First-principles data

When TcCuO₄ (Pna2₁) is calculated with r²SCAN+U+rVV10, the average volume per atom is 15.0 Å^3/atom.
We ran r²SCAN+rVV10 on Sc₂AuAgO₄ (Pbcm) and found that its average volume per atom is 13.6 Å^3/atom.
We ran r²SCAN+rVV10 on Mg₃K₂CsF₉ (Cmcm) and found that its average volume per atom is 13.6 Å^3/atom.
Experiment gives TlSbO3 (P6322) a volume of 17.40 Å³/atom (diffraction). When TlSbO₃ (P-31c) is calculated with r²SCAN, the average volume per atom is 18.3 Å^3/atom.